C6H6B2O4F2 (P-1): theory against experiment

Volume: calculated: r2SCAN+D3(BJ) 9 Å³/atom; HSE06+D3 9.383 Å³/atom; rVV10 9.166 Å³/atom; r2SCAN+rVV10 8.83 Å³/atom; r2SCAN+D4 9.057 Å³/atom | expt.: 9.34 Å³/atom (100 K, diffraction)